First-principles data

LiAgSr₂Te₂F₂ (#115) by HSE06 => atomic volume 23 Å³ per atom
CsAuS₂ (#63) by TPSS => atomic volume 39 Å³ per atom
Pb₆Se₅Te (#164) by r²SCAN => atomic volume 30 Å³ per atom
TaTcIrAl (#216) by PET-MAD-S 1.6 (machine-learned potential) => atomic volume 15 Å³ per atom
delafossite CuAlO₂ (#166), uniaxially strained by -2% along [0001] by PBEsol => atomic volume 10 Å³ per atom [expt.: unstrained CuAlO2 (R-3m): volume 10.04 Å³/atom (diffraction)]
BaSr₂RuSb₂O₆ (#156), ε_biax = +3% in the (0001) plane by PBEsol => atomic volume 16 Å³ per atom
Hf₄SnS₉Se (#156), 2 GPa by r2SCAN+D3(BJ) => atomic volume 21 Å³ per atom
Y₅CSe₄ (#87) by PBEsol => atomic volume 22 Å³ per atom
NbPt3 (Pm-3m) by PBEsol => atomic volume 15 Å³ per atom [expt.: NbPt3 (P21/m): volume 15.35 Å³/atom (diffraction)]
Ta₃NbW₂C₃ (#156), P3m1 chemical order, 0% hetero-pairs by PET-OMAD-S (machine-learned potential) => atomic volume 13 Å³ per atom
Y2Ni4InSi3 (P-4m2) by SevenNet-l3i5 (machine-learned potential) => atomic volume 16 Å³ per atom
Ir₇Al (#225) by vdW-DF3-opt2 => atomic volume 14 Å³ per atom
TlMnF6 (R-3) by PBEsol => atomic volume 15 Å³ per atom
SiCl3 (R-3), -1.6% biaxial strain in the (0001) plane by rev-vdW-DF2 => atomic volume 28 Å³ per atom
SrPtSn (#198) by SG4 => atomic volume 28 Å³ per atom [expt.: SrPtSn (Pnma): volume 23.97 Å³/atom (diffraction)]
Mn6Si3Ge (R3m), at 12 GPa by PBEsol => atomic volume 12 Å³ per atom
Nb₂VReS₈ (#44) by r2SCAN+D3(BJ) => atomic volume 18 Å³ per atom
Co2C (Pnnm) by r²SCAN => atomic volume 9 Å³ per atom [expt.: volume 9.38 Å³/atom (diffraction)]
Hf2PtNi3Al2 (P3m1) by r²SCAN => atomic volume 15 Å³ per atom
Mn₄Ni₅ (#139), ε_biax = +1.5% in the (001) plane by MEAM (force field) (remark: not the ground state) => atomic volume 12 Å³ per atom
Co₅Ni₇ (#12) by PET-OMat-S (machine-learned potential) => atomic volume 11 Å³ per atom
TaWS₂Te₂ (#156) by rev-vdW-DF2 => atomic volume 22 Å³ per atom
IrIn₄ (#229) by TPSS => atomic volume 25 Å³ per atom
PtPdGeSi (#99) by rSCAN => atomic volume 15 Å³ per atom